DFT results

formula & symmetry & case & functional & remark & result & expt. \\
\hline
ordered Sn₀.₅Ge₀.₅ & Pmm2 & -2% uniaxial deformation along [010] & GGA-PBE & doubtful & density of states N(E) averaged over approximately EF ± 0.2 eV 0.097 states/eV per atom & - \\
zinc blende CdS & - & - & PBE+D3(BJ) & without LO-TO splitting & top zone-centre optical mode 233 1/cm & CdS (F-43m): highest zone-centre phonon 246 cm⁻¹ (film, 4.1 nm, 100 K, in situ resonant Raman) \\